Calculated properties

Na3Hg (Fm-3m, #225), at p = 4.5 GPa | GGA-PBEsol | average volume per atom: 22 A^3/atom
ZrTiN2 (P4/mmm), -0.8% biaxial strain in the (001) plane | PET-OMAD-S (machine-learned potential) | average volume per atom: 11 A^3/atom
ZnMn2Se4 (Fd-3m, #227), uniaxial [001] strain of +1.5% | GGA-PBEsol | average volume per atom: 20 A^3/atom
Hf2Ti2CN3 (R3m), -1% biaxial strain in the (0001) plane | PET-OMat-S (machine-learned potential) | average volume per atom: 11 A^3/atom
L12 Pt3In (Pm-3m) | PET-MAD-S 1.6 (machine-learned potential) | average volume per atom: 16 A^3/atom [experiment: volume = 15.86 Å³/atom (diffraction)]
fcc Ag | r2SCAN meta-GGA | average volume per atom: 17 A^3/atom [experiment: volume = 17.06 Å³/atom (diffraction)]
Ga2Al3P5 (I-4m2, #119) | PET-MAD-S 1.6 (machine-learned potential) | average volume per atom: 20 A^3/atom
ZrHf2NbN4 (Cmmm, #65), uniaxial [010] strain of -1.2% | MACE-MPA-0 (machine-learned potential) | average volume per atom: 12 A^3/atom
K2TaNbO6 (Pm, #6), uniaxial [001] strain of +1.5% | GGA-PBEsol | average volume per atom: 13 A^3/atom
TiCr3Al2C2 (P3m1, #156), uniaxial [11-20] strain of +1% | MACE-MPA-0 (machine-learned potential) | average volume per atom: 12 A^3/atom
AgAlO2 (Pna2_1, #33) | WC | average volume per atom: 13 A^3/atom [experiment: volume = 12.73 Å³/atom (diffraction)]
InGaAs2 (R3m, #160), -3% (0001) biaxial strain | PET-OMAD-S+D3(BJ) (machine-learned potential) | average volume per atom: 24 A^3/atom
ScGaO3 (R-3, #148) | DFT-LDA | average volume per atom: 10 A^3/atom
Si4GeSn3 (Cmm2, #35), +0.8% (001) biaxial strain | revTPSS | average volume per atom: 26 A^3/atom
AuHgPbP2 (Cm), -1.2% uniaxial strain along [001] | PET-OMat-S (machine-learned potential) | average volume per atom: 24 A^3/atom
Y2ScInN4 (R3m, #160), -1.5% (0001) biaxial strain | PET-MAD-S 1.6 (machine-learned potential) | average volume per atom: 13 A^3/atom
SiGe (P63mc) | Tersoff (force field) | average volume per atom: 21 A^3/atom
Ga2AlAs3 (P3m1, #156), uniaxial [11-20] strain of -1% | GFN1-xTB (tight binding) | average volume per atom: 23 A^3/atom
AuInO2 (R-3m, #166), uniaxial [11-20] strain of -2% | r2SCAN meta-GGA | average volume per atom: 15 A^3/atom
InGaAl2N4 (P-42m, #111) | SevenNet-0+D3(BJ) (machine-learned potential) | average volume per atom: 12 A^3/atom
MgZn2O3 (Cm, #8) | rigid-ion Morse (force field) | average volume per atom: 12 A^3/atom
Cd2SeTe (P-6m2, #187) | SevenNet-0 (machine-learned potential) | average volume per atom: 27 A^3/atom
HfTi3O8 (P2), -1% uniaxial strain along [001] | MACE-MPA-0 (machine-learned potential) | average volume per atom: 11 A^3/atom
LaZn3C2 (P6/mmm, #191) | WC | average volume per atom: 13 A^3/atom